{"formula": "WC-type NbN", "sg": "P-6m2", "case": "at 12 GPa", "experimental value": "NbN (Fm-3m): plasma energy = 10.6 eV (film, ellipsometry), plasma energy = 7.17 eV (film, 295 K, Drude-Lorentz fit to published optical spectra)", "xc": "AM05", "density of states within about 0.2 eV of the Fermi energy [states/eV per atom]": 0.119, "direction-averaged ωp [eV]": 1.800, "free-carrier plasma energy in the c direction [eV]": 1.600, "ρ0λ averaged over transport directions [10⁻¹⁶ Ω m²]": 51.82, "in-plane ρ0 × λ (⊥ c) [10⁻¹⁶ Ω m²]": 47.53, "ρ × λ parallel to the c axis [10⁻¹⁶ Ω m²]": 63.24}
{"formula": "Tl-Bi compound TlBi", "sg": "R3̄m", "xc": "PBEsol+D3", "density of states within about 0.2 eV of the Fermi energy [states/eV per atom]": 0.581}
{"formula": "InAlPBi", "sg": "R3m", "xc": "DFT-r2SCAN", "density of states within about 0.2 eV of the Fermi energy [states/eV per atom]": 0.133}
{"formula": "La-Au-Cd-Cu compound LaAuCdCu", "sg": "F4̄3m", "xc": "DFT-PBE", "density of states within about 0.2 eV of the Fermi energy [states/eV per atom]": 0.883, "avg. Fermi velocity vF [10⁵ m/s]": 4.515}
{"formula": "Bi2FeAlO6", "sg": "Fm-3m", "xc": "DFT-r2SCAN", "remark": "doubtful", "density of states within about 0.2 eV of the Fermi energy [states/eV per atom]": 0.405, "largest single-site spin moment (m_max) [μB]": 0.874}
{"formula": "TaNbAsP", "sg": "Imm2", "case": "-3.6% isotropic strain within the (010) plane", "xc": "DFT-PBE", "density of states within about 0.2 eV of the Fermi energy [states/eV per atom]": 0.137, "strain energy [meV atom⁻¹]": 38.19, "⟨σ∥⟩ (tension positive) [GPa]": -10.49}
{"formula": "TaWC2", "sg": "Pmm2", "case": "-1% biaxial strain in the (001) plane", "xc": "rSCAN", "density of states within about 0.2 eV of the Fermi energy [states/eV per atom]": 0.588, "avg. Fermi velocity vF [10⁵ m/s]": 3.766}
{"formula": "Hf₂Ti₃SiCN₃", "sg": "Imm2", "case": "at 6 GPa", "xc": "DFT (LDA)", "density of states within about 0.2 eV of the Fermi energy [states/eV per atom]": 0.397}
{"formula": "Pt-Li-Sn compound Pt₃Li₃Sn₂", "sg": "Pmm2", "xc": "DFT-PBEsol", "density of states within about 0.2 eV of the Fermi energy [states/eV per atom]": 0.275}
{"formula": "platinum palladium nickel germanide Pt₂PdNiGe₄", "sg": "Pm", "case": "at 3 GPa", "xc": "DFT-PBE", "density of states within about 0.2 eV of the Fermi energy [states/eV per atom]": 0.299}
{"formula": "L12 trinickel silicide", "case": "+2% isotropic strain within the (001) plane", "xc": "WC", "remark": "doubtful", "density of states within about 0.2 eV of the Fermi energy [states/eV per atom]": 0.455}
{"formula": "C15 TiCo₂", "xc": "DFT-PBE", "density of states within about 0.2 eV of the Fermi energy [states/eV per atom]": 1.355}
{"formula": "Au-Ag-Cd compound AuAgCd₂", "sg": "Fm3̄m", "xc": "DFT-PBE", "density of states within about 0.2 eV of the Fermi energy [states/eV per atom]": 0.257, "avg. Fermi velocity vF [10⁵ m/s]": 14.35, "direction-averaged ωp [eV]": 8.486, "ρ0λ averaged over transport directions [10⁻¹⁶ Ω m²]": 9.819}
{"formula": "L10 NiFe", "experimental value": "NiFe (alloy, Fm-3m): ordered moment = 2.6 μB (for Fe, neutron diffuse scattering)", "xc": "AM05+SOC", "density of states within about 0.2 eV of the Fermi energy [states/eV per atom]": 0.643, "avg. Fermi velocity vF [10⁵ m/s]": 4.379, "largest single-site spin moment (m_max) [μB]": 2.579}
{"formula": "Hf3TiSi4", "sg": "Cmmm", "xc": "DFT-PBE", "density of states within about 0.2 eV of the Fermi energy [states/eV per atom]": 0.269}
{"formula": "rock-salt vanadium carbide", "case": "at 3 GPa", "xc": "revTPSS", "density of states within about 0.2 eV of the Fermi energy [states/eV per atom]": 0.541, "avg. Fermi velocity vF [10⁵ m/s]": 4.846}
{"formula": "V₂CSi", "sg": "R3̄m", "case": "fixed Ta₂CSi cell", "xc": "DFT (LDA)", "density of states within about 0.2 eV of the Fermi energy [states/eV per atom]": 1.157, "avg. Fermi velocity vF [10⁵ m/s]": 2.630}
{"formula": "Mn-Pt-Pd compound Mn₂PtPd", "sg": "Pmmm", "experimental value": "Mn2PtPd (L1_0 (CuAu-I type), Pt/Pd disordered, P4/mmm): ordered moment = 4.093 μB (for Mn, 296 K, neutron powder diffraction)", "xc": "DFT-PBEsol", "remark": "not the ground state", "density of states within about 0.2 eV of the Fermi energy [states/eV per atom]": 0.480, "avg. Fermi velocity vF [10⁵ m/s]": 5.171, "spin polarization near the Fermi level [%]": -26.31, "largest single-site spin moment (m_max) [μB]": 3.725}
{"formula": "Ru-Cu-Al compound RuCuAl₄", "sg": "I422", "xc": "DFT-r2SCAN", "density of states within about 0.2 eV of the Fermi energy [states/eV per atom]": 0.475}
{"formula": "lithium manganese iron oxide Li₂MnFeO₄", "sg": "I4̄m2", "xc": "DFT-PBE", "remark": "doubtful", "density of states within about 0.2 eV of the Fermi energy [states/eV per atom]": 0.456}
{"formula": "PbZn2SSe2", "sg": "P-3m1", "xc": "DFT-PBE", "density of states within about 0.2 eV of the Fermi energy [states/eV per atom]": 0.061, "Hill-averaged shear modulus GH [GPa]": 24.72, "Hill-averaged Young's modulus [GPa]": 65.70, "elastic constant C11 [GPa]": 91.30, "elastic constant C12 [GPa]": 51.75, "elastic constant C13 [GPa]": 44.36}
{"formula": "AgSnF6", "sg": "P-1", "case": "+3% biaxial strain in the (001) plane, other dimensions held", "xc": "DFT-PBEsol", "density of states within about 0.2 eV of the Fermi energy [states/eV per atom]": 0.703, "strain energy [meV atom⁻¹]": 6.047, "⟨σ∥⟩ (tension positive) [GPa]": 1.984}
{"formula": "calcium zirconium tin carbide Ca₃Zr₃Sn₂C₂", "sg": "P4̄m2", "case": "+1% biaxial strain in (100), no Poisson relaxation", "xc": "DFT-PBEsol", "density of states within about 0.2 eV of the Fermi energy [states/eV per atom]": 0.519, "strain energy [meV atom⁻¹]": 2.720, "⟨σ∥⟩ (tension positive) [GPa]": 2.158}
{"formula": "Ti-W-Nb-Ru compound TiWNb₃Ru₅", "sg": "Pm", "xc": "DFT-r2SCAN", "density of states within about 0.2 eV of the Fermi energy [states/eV per atom]": 0.581}
{"formula": "Ta2Nb2WP5", "sg": "R-3m", "xc": "PW91", "density of states within about 0.2 eV of the Fermi energy [states/eV per atom]": 0.728}
{"formula": "Au-Ag-In compound AuAg₂In₂", "sg": "Aea2", "case": "at 8 GPa", "xc": "DFT-r2SCAN", "remark": "doubtful", "density of states within about 0.2 eV of the Fermi energy [states/eV per atom]": 0.356}
{"formula": "Nb₂CN", "sg": "P4/nmm", "case": "-0.8% axial strain in the [001] direction", "xc": "DFT-PBE", "density of states within about 0.2 eV of the Fermi energy [states/eV per atom]": 0.420, "strain energy [meV atom⁻¹]": 1.477, "uniaxial stress (+ tensile, − compressive) [GPa]": -5.050}
{"formula": "NbW2CN2", "sg": "Cm", "case": "+1.5% biaxial strain in the (001) plane", "xc": "DFT-PBEsol", "density of states within about 0.2 eV of the Fermi energy [states/eV per atom]": 0.303, "strain energy [meV atom⁻¹]": 10.38, "⟨σ∥⟩ (tension positive) [GPa]": 10.59}
{"formula": "MoSiC₂", "sg": "P3m1", "case": "+1.5% axial strain in the [0001] direction", "xc": "DFT-PBEsol", "density of states within about 0.2 eV of the Fermi energy [states/eV per atom]": 0.294, "avg. Fermi velocity vF [10⁵ m/s]": 3.764, "strain energy [meV atom⁻¹]": 3.227, "uniaxial stress (+ tensile, − compressive) [GPa]": 5.828}
{"formula": "tantalum niobium phosphide TaNb₂P₃", "sg": "I4/mmm", "xc": "DFT-PBEsol", "density of states within about 0.2 eV of the Fermi energy [states/eV per atom]": 0.765}
{"formula": "Cr₂PbGeI₂", "case": "free-standing 2D crystal", "xc": "DFT-PBEsol", "remark": "doubtful", "density of states within about 0.2 eV of the Fermi energy [states/eV per atom]": 0.414, "spin polarization near the Fermi level [%]": 66.94}
{"formula": "PtIr3Ge4", "sg": "Pm", "xc": "rSCAN", "density of states within about 0.2 eV of the Fermi energy [states/eV per atom]": 0.315}